DFT results

At the r2SCAN level, B2 TiRh shows a volume of 14.8 Å³/atom. In experiments on TiRh (P4/mmm), the volume is 14.95 Å³/atom (diffraction).
According to r2SCAN, Mn₃ZnC (space group Pm3̄m) has a volume of 12.5 Å³/atom.
At the r2SCAN level, Cs3NbH8 (space group Cm) shows a volume of 18.4 Å³/atom.
According to r2SCAN+U, Ca₂CoO₄ (space group P2₁/c) has a volume of 13.1 Å³/atom.